- srebrodolskite (dicalcium ferrite): DFT-PBE incompressibility 120 GPa
- alpha-PbAlO4B: DFT (LDA) incompressibility 89 GPa
- terbium iron garnet (Tb3Fe5O12): rev-vdW-DF2 incompressibility 157 GPa
- benitoite-type TiBaSi3O9: PET-OMAD, Reuss's bound at 300 K, on a structure that the potential relaxed and DFT didn't incompressibility 105 GPa; vs measured: bulk modulus = 117.9 GPa (benitoite, low-pressure hexagonal, single crystal, single-crystal X-ray diffraction compression)
- calcite-type manganese carbonate: PBEsol, Reuss's bound, as under hydrostatic pressure incompressibility 103 GPa; vs measured: bulk modulus = 108 GPa (compression equation of state)
- spessartine garnet Al2Mn3Si3O12: PBEsol, Reuss's bound at 300 K, on the crystal relaxed again in that incompressibility 161 GPa; vs measured: bulk modulus = 178.8 GPa (Brillouin scattering)
- rock-salt potassium bromide [Fm-3m, No. 225]: rev-vdW-DF2 incompressibility 16 GPa; vs measured: bulk modulus = 15.4 GPa
- Be3Al2Si6O18 [P6/mcc]: r2SCAN+rVV10 incompressibility 188 GPa; vs measured: bulk modulus = 181 GPa (beryl, single crystal, 298 K, adiabatic)
- NaCl-type ytterbium monoselenide: vdW-DF3-opt2 incompressibility 57 GPa; vs measured: bulk modulus = 61 GPa
- hexagonal magnesium diboride: PET-OMat, Reuss's bound at 300 K, on a structure that the potential relaxed and DFT didn't incompressibility 136 GPa; vs measured: bulk modulus = 142.5 GPa (ceramic, resonant ultrasound spectroscopy)
- monoclinic copper germanium sulfide: hybrid DFT (HSE06) incompressibility 74 GPa
- Sr(NO3)2 (strontium nitrate) [Pa-3, No. 205]: HSEsol incompressibility 36 GPa; vs measured: bulk modulus = 33.7 GPa (at 293 K)